DFT results

| crystal | space group | system | method | remark | WF [eV] | lab value |
|---|---|---|---|---|---|---|
| Cu(100) with a quarter monolayer of S | - | - | r2SCAN+rVV10 | the added element's arrangement is assumed | 5.30 | - |
| NiAl | Pm-3m | (310) surface, 15.4 Å slab, relaxed in the 1×1 cell, cut between atomic planes 0.90 Å apart, with Ni and Al outermost on both sides | r2SCAN | r2SCAN probably overstates the clean faces' magnetism | 4.33 | NiAl (CsCl structure (B2), Pm-3m): work function = 4.81 eV ((110) face, photoemission low-energy cutoff) |
| Si₂W (112) surface | I4/mmm | outer planes as cut: W/Si/Si/W at depths of 0.0/0.7/1.3/2.0 Å, axes: 3.2 × 3.2 × 7.9 Å | RPBE//rev-vdW-DF2 | not checked against measurements | 3.67 | Si2W (I4/mmm): work function = 4.62 eV |
| epitaxial two-monolayer Au film constrained to the in-plane lattice of its Ru(0001) substrate | - | - | RPBE | the added element's arrangement is assumed | 5.12 | - |